monoclinic Ba$_2$Zr$_3$S$_8$(110) surface (No. 12) by r2SCAN+rVV10 → E$_{surf}$ 0.53 J m-2
triclinic Ba$_8$Sr$_7$RuO$_2$(O$_2$)$_{15}$(11$\bar{1}$) surface (No. 1) by DFT (r2SCAN) (remark: may be polar) → E$_{surf}$ 0.41 J m-2
cubic Mo$_3$Rh (No. 223), no spin by DFT (r2SCAN) → atomic volume 15.2 Å³ per atom
tetragonal SrRu$_2$Ge$_2$B (No. 123) by DFT (r2SCAN) → net magnetic moment μ 0.00 μB/atom
double perovskite Ba$_2$TmNbO$_6$ by r2SCAN+rVV10 → compression modulus 160 GPa
orthorhombic HfPtGe(013) surface (No. 62) by DFT (PBEsol) → E$_{surf}$ 1.94 J m-2
stannite CuZn$_2$GaSe$_4$ (No. 121) by DFT (r2SCAN) → atomic volume 22.2 Å³ per atom
Cs8Mg4(TeO4)(SeO4)7·24H2O (P1) by hybrid DFT (HSE06) → theoretical energy band gap 5.48 eV
triclinic Ni$_4$ScSb$_3$O$_{12}$ (No. 1) by r2SCAN+U+rVV10 → net magnetic moment μ 0.00 μB/atom
hexagonal Zr$_{10}$Ga$_3$Sb$_3$(0001) surface (No. 189) by DFT (r2SCAN) → E$_{surf}$ 1.51 J m-2
orthorhombic Ag$_2$Se (No. 62), start: HSE06 by GW (G0W0 from HSE06) → theoretical energy band gap 0.25 eV [expt.: Ag2Se (P212121): band gap = 0.08 eV (293 K)]
tetragonal Pd₅AuTe (P4/mmm, No. 123), (001) surface plane by DFT (r2SCAN) → E$_{ad}$ of H using r²SCAN -0.48 eV, r2SCAN E$_{ad}$(CO) -1.723 eV, r²SCAN adsorption energy difference ΔE_H − ΔE_CO 1.25 eV
tetragonal Ga$_2$SbAs(102) surface (No. 122) by DFT (r2SCAN) (remark: on (102), C next to Ga, H to As) → r2SCAN dissociative adsorption energy of CH$_4$ (adjacent fragments) 0.79 eV
Cd8Be8O15S (C2) by r2SCANh → bandgap calculated with spin–orbit coupling (SOC) 2.31 eV, ρ$_{calc}$ 6.03 g cm⁻³, E$_{hull}$ (compound itself excluded from the hull) 180 meV/atom
tetragonal Cu$_{19}$Ge (No. 123) by DFT (r2SCAN) → ρ$_{calc}$ 9.15 g cm⁻³, E$_{coh}$ per atom 3.88 eV per atom, density of states at the Fermi level 0.305 per eV per atom
monoclinic CsSbI$_4$ (No. 15) by r2SCAN+rVV10 → formation energy -0.83 eV per atom
AgGaSnSe4 (I-4) by hybrid DFT (HSE06) → theoretical min. direct gap 1.84 eV, bandgap calculated with spin–orbit coupling (SOC) 1.71 eV [expt.: AgGaSnSe4 (tetragonal): band gap = 1.7 eV]
cubic K$_3$BiTe$_3$(310) surface (No. 198) by DFT (r2SCAN) → E$_{surf}$ 0.24 J m-2
rhombohedral K$_2$PbBe$_2$F$_8$ (No. 166) by r2SCAN+rVV10 → atomic volume 13.0 Å³ per atom [expt.: volume = 13.55 Å³/atom (diffraction)]
orthorhombic Th$_2$Co$_2$Tl (No. 65) by DFT (r2SCAN) → compression modulus 98 GPa
orthorhombic YSn$_3$ (No. 38) by DFT (r2SCAN) → ρ$_{calc}$ 6.84 g cm⁻³, E$_{hull}$ (compound itself excluded from the hull) 118 meV/atom, E$_{coh}$ per atom 3.84 eV per atom, density of states at the Fermi level 0.45 per eV per atom
inverse trirutile Mn$_2$TeO$_6$ (No. 136) by r2SCAN+U → atomic volume 11.0 Å³ per atom
monoclinic Sc$_3$SiS$_2$ (No. 12) by r2SCAN+rVV10 → ρ$_{calc}$ 3.38 g cm⁻³, E$_{hull}$ (compound itself excluded from the hull) 20 meV/atom, E$_{coh}$ per atom 5.66 eV per atom, density of states at the Fermi level 0.28 per eV per atom
hexagonal BaZnOS (No. 186) by DFT (r2SCAN) → compression modulus 61 GPa
MgPtBe4 (F-43m) by DFT (r2SCAN) → ρ$_{calc}$ 6.96 g cm⁻³, E$_{coh}$ per atom 4.26 eV per atom
tetragonal Sc$_8$OsIn$_{23}$ (No. 123) by DFT (r2SCAN) → ρ$_{calc}$ 7.51 g cm⁻³, E$_{hull}$ (compound itself excluded from the hull) 31 meV/atom, E$_{coh}$ per atom 3.35 eV per atom, density of states at the Fermi level 0.44 per eV per atom
monoclinic CrMo$_7$Br$_{16}$Cl$_8$ (No. 8), gap: HSE06, wavelength: 589, thickness: 500 by r2SCAN+U+rVV10 with independent particles and HSE06's gap, where absorption reaches 1 per μm (remark: by direct transitions alone, 0.18 eV above the indirect gap) → photon energy at α = 1 × 10⁴ cm⁻¹ 2.52 eV
monoclinic U$_2$RhGe$_2$ (No. 12) by DFT (r2SCAN) (remark: the magnetic order is undecided) → net magnetic moment μ 0.00 μB/atom
orthorhombic LaIrIn$_2$(010) surface (No. 63) by RPBE (remark: on (010), nearest to In) → RPBE energy of H$_2$ fragments coadsorbed on neighboring sites -0.12 eV
hexagonal TbNi₂Al (P6₃/mmc, No. 194) by DFT (r2SCAN) → ρ$_{calc}$ 7.63 g cm⁻³, E$_{hull}$ (compound itself excluded from the hull) 6 meV/atom, density of states at the Fermi level 0.49 per eV per atom
monoclinic ZrTeS(001) surface (No. 11) by r2SCAN+rVV10 → E$_{surf}$ 0.13 J m-2
hexagonal AgCuAl$_2$O$_4$ (No. 187) by DFT (r2SCAN) → net magnetic moment μ 0.00 μB/atom